Computed values

Formula, Space group, System, Theory, Volume [Å³/atom], experimental value
tetragonal Rb2SCl4, "I4/mmm, #139", -, DFT-PBEsol, 31.4, -
orthorhombic lanthanum rhodium germanide La3Rh4Ge4, "Immm, #71", -, PET-OMAD-S (machine-learned potential), 19.8, -
trigonal strontium calcium gold silicide SrCaAu2Si2, "P-3m1, #164", -, DFT-PBEsol, 22.9, -
monoclinic SiO2, "P2_1/c, #14", under biaxial strain of -0.75% in the (100) plane, non-SCC DFTB (tight binding), 15.1, unstrained SiO2 (P3121): volume = 12.62 Å³/atom (diffraction)